compound	space group	system	theory	result	observed
HfCu	Pm$\bar{3}$m	-	PW91	DOS within ~0.2 eV of E$_F$ 1.509 states/eV per atom; ⟨v$_F$⟩ 2.491 10⁵ m/s	-
In$_3$PAs$_2$	Imm2	(010)-oriented surface, 19.0 Å film	LDA	CBM depth below vacuum 4.57 eV	-
ordered Ga$_{1.5}$Al$_{0.5}$O$_3$	Cm	-	PBEsol	a-axis length 12.15 Å; length of lattice vector b 3.006 Å; lattice constant c 5.774 Å	-
wurtzite indium arsenide	P6$_3$mc	(10$\bar{1}$0)-oriented surface, 7.4 Å film	PBEsol+D3	calculated band-gap energy 0.94 eV	InAs (wurtzite, P63mc): band gap 0.44 eV (nanostructure, 300 K, polarized photocurrent spectroscopy)